First-principles data

Calculations on Bi2FeAlO6 (R-3) (-2% biaxial strain in the (0001) plane) with DFT (PBE) yield a lattice strain perpendicular to the (0001) planes of 1.012 %.

Calculations on Rh$_2$SrP$_2$ (I4/mmm, #139) (on the lattice of BaRh2P2) with DFT (PBE) yield a calculated band-gap energy of 0.0 eV.

With DFT (PBEsol), we obtain for rhombohedral Li2Rb2AsBr (R3m, No. 160) a calculated min. direct gap of 0.409 eV.

With DFT (PBE), we obtain for CsH$_2$SbO$_4$ (P2$_1$, #4) a minimum optical phonon frequency ω$_{min}$ at the Γ point (imaginary modes negative) of 33.04 cm-1, a ⟨ε$_∞$⟩ of 2.649 and a n$_∞$ (orientational average) of 1.628.

With r²SCAN+D3(BJ), we obtain for 1T-PtS$_2$ a compression modulus of 51 GPa.

Calculations on Cu$_2$OSe (P$\bar{4}$m2, #115) (+1.6% biaxial strain in the (001) plane) with PET-OMat-S (machine-learned potential) yield an E$_{strained}$ − E$_{unstrained}$ of 2.598 meV per atom and an average in-plane stress (σ$_{xx}$ + σ$_{yy}$)/2 (tensile > 0) of 1.718 GPa.

With PET-OMAD-S (machine-learned potential), we obtain for Sn$_2$Cu$_3$Ag$_3$ (Pm, #6) (-0.75% biaxial strain in the (001) plane) an E$_{strained}$ − E$_{unstrained}$ of 0.413 meV per atom and an average in-plane stress (σ$_{xx}$ + σ$_{yy}$)/2 (tensile > 0) of -0.549 GPa.

In the lab, unstrained CoSi2 (Fm-3m) shows a volume of 12.87 Å³/atom (diffraction). With GFN1-xTB (tight binding), we obtain for fluorite-type CoSi2 (Fm-3m) (+1% uniaxial strain along [111]) an atomic volume of 14 Å³ per atom.

With DFT (PBE), we obtain for AuInSeTe (P3m1) (at 6 GPa) a volume change of -10.74 %.

Calculations on Pb2FeAsO6 (Fm-3m) (at 5 GPa) with DFT (PBE) yield a magnetic moment per atom of 0.5 Bohr magnetons per atom.

In the lab, unstrained BaTiO3 (tetragonal, P4mm) shows a band gap of 3.3 eV. Calculations on BaTiO3 (Amm2) (-0.75% uniaxial strain along [001]) with HSE06 hybrid DFT yield a calculated band-gap energy of 3.5 eV.

Calculations on γ-AlTi with SCAN yield an atomic volume of 16 Å³ per atom.

With DFT (PBE), we obtain for AlPb (R$\bar{3}$m, #166) an atomic volume of 26 Å³ per atom.

As measured, unstrained GaCr3N (cubic antiperovskite, Pm-3m) has a = 3.879 Å. With DFT (PBE), we obtain for antiperovskite GaCr$_3$N (+1.5% uniaxial strain along [111]) a lattice parameter a of 3.829 Å, a density ρ of 7.095 g cm⁻³, a mean nearest-neighbour (NN) spacing of 2.069 Å, a shortest Cr–neighbor distance in the first coordination shell of 1.914 Å, a distance from chromium to the furthest atom in its first coordination sphere of 1.914 Å and an average transverse strain of -0.500 %.

Calculations on Cr$_2$YLaO$_6$ (R3, #146) (-1% uniaxial strain along [0001]) with DFT (PBE) yield an average transverse strain of 0.458 %.

Calculations on TiVO4 (I-4m2) (started as I-4m2) with PET-OMat-S (machine-learned potential) yield an atomic volume of 12 Å³ per atom.

In the lab, GaAgTe2 (I-42d) at ambient pressure shows a volume of 29.51 Å³/atom (diffraction). Calculations on GaAgTe$_2$ (P$\bar{4}$m2, #115) (at 1 GPa) with PET-OMat-S (machine-learned potential) yield an atomic volume of 31 Å³ per atom.

With RPBE, we obtain for Ti$_3$S$_2$Se$_4$ (P$\bar{3}$m1, #164) (remark: doubtful: it includes the strain energy of another functional's geometry) an enthalpy of formation of -1.0 eV per atom.

With DFT (PBEsol), we obtain for NbScO$_4$ (P$\bar{4}$m2, #115) (at 12 GPa) a harmonic average of the effective mass of holes over crystal directions of 1.114 m_e.

Calculations on ordered Na$_{0.5}$Li$_{2.5}$P (P3m1, #156) (-2% biaxial strain in the (0001) plane) with HSE06@PBE yield a calculated band-gap energy of 1.5 eV.

With PBE+D2, we obtain for Ni$_3$CoSi$_4$ (Pmc2$_1$, #26) (+2.4% biaxial strain in the (001) plane) a density of states within about 0.4 eV of the Fermi energy of 0.319 states/eV per atom.

Calculations on CdSnSSe (P4/mmm) with MACE-MPA-0 (machine-learned potential) yield a G$_H$ of 20.12 GPa, a VRH Young's modulus of 53.21 GPa, an elastic constant C$_{11}$ of 70.57 GPa, an elastic constant C$_{12}$ of 42.49 GPa, an elastic constant C$_{13}$ of 32.15 GPa and an elastic constant C$_{33}$ of 95.59 GPa.

Calculations on a 2D sheet of Sn$_2$PbBaF$_8$ (-1.5% biaxial strain in its plane) with PBE+D3(BJ) yield a valence band maximum below the vacuum level of 6.0 eV.

Calculations on WNiSi (Amm2) with DFT (PBE) yield a lattice parameter a of 7.670 Å, a b of 4.846 Å, a cell length c of 8.096 Å, a density ρ of 11.95 g cm⁻³ and a mean nearest-neighbour (NN) spacing of 2.431 Å.